{"compound": "BaZnGe", "space_group": "P63/mmc", "system": "+2.4% biaxial strain in the (0001) plane", "method": "DFT-HSE06", "theoretical band gap [eV]": 0.0}
{"compound": "ZrHf2S4Se2", "space_group": "Cm", "method": "DFT (LDA)", "volume [Å³ per atom]": 22}
{"compound": "AgAlSiO4", "space_group": "I-4", "method": "DFT-r2SCAN", "elastic constant C33 [GPa]": 107.0, "elastic constant C44 [GPa]": 39.25, "Poisson's ratio (Hill average)": 0.319, "longitudinal speed of sound in a polycrystal [km/s]": 5.627, "transverse speed of sound in a polycrystal [km/s]": 2.904, "elastic Debye temperature [K]": 407.5}
{"compound": "gadolinium cobalt silicide GdCoSi", "space_group": "P4/nmm", "method": "SevenNet-0 (machine-learned potential)", "lowest optical phonon at the zone centre (negative if imaginary) [cm⁻¹]": 81.23}
{"compound": "MgHgZn2Te4", "space_group": "I-42m", "method": "DFT-PBEsol", "bulk modulus [GPa]": 44}
{"compound": "Sc2AsS", "space_group": "R-3m", "method": "DFT-r2SCAN", "volume [Å³ per atom]": 19}
{"compound": "Ga2In2Sb3As", "space_group": "P4mm", "method": "PET-OMAD-S (machine-learned potential)", "volume [Å³ per atom]": 24}
{"compound": "cadmium thioaluminate", "space_group": "I4/m", "method": "N12-SX", "volume [Å³ per atom]": 23, "experimental value": "CdAl2S4 (I-4): volume 22.82 Å³/atom (diffraction)"}
{"compound": "copper indium gallium oxide Cu2InGaO4", "space_group": "P2/m", "method": "DFT-PBEsol", "remark": "doubtful", "mean electronic relative permittivity": 5.712, "long-wavelength refractive index (mean over directions)": 2.390}
{"compound": "scandium indium aluminum nitride Sc2InAlN4", "space_group": "Pm", "method": "DFT-r2SCAN", "static permittivity": 12}
{"compound": "Pt2Pd2Mg", "space_group": "Immm", "method": "r²SCAN+D3(BJ)", "theoretical band gap [eV]": 0.0}
{"compound": "AlB2-type TiB2", "space_group": "P6/mmm", "method": "DFT-PBEsol", "density of states within about 0.4 eV of the Fermi level [states/eV per atom]": 0.141, "Drude plasma energy (mean over directions) [eV]": 3.674, "Drude plasma energy (in the basal plane) [eV]": 3.788, "Drude plasma energy (along c) [eV]": 3.435, "resistivity times mean free path, ρλ (mean over directions) [10⁻¹⁶ Ω m²]": 21.95, "resistivity times mean free path, ρλ (in the basal plane) [10⁻¹⁶ Ω m²]": 20.09}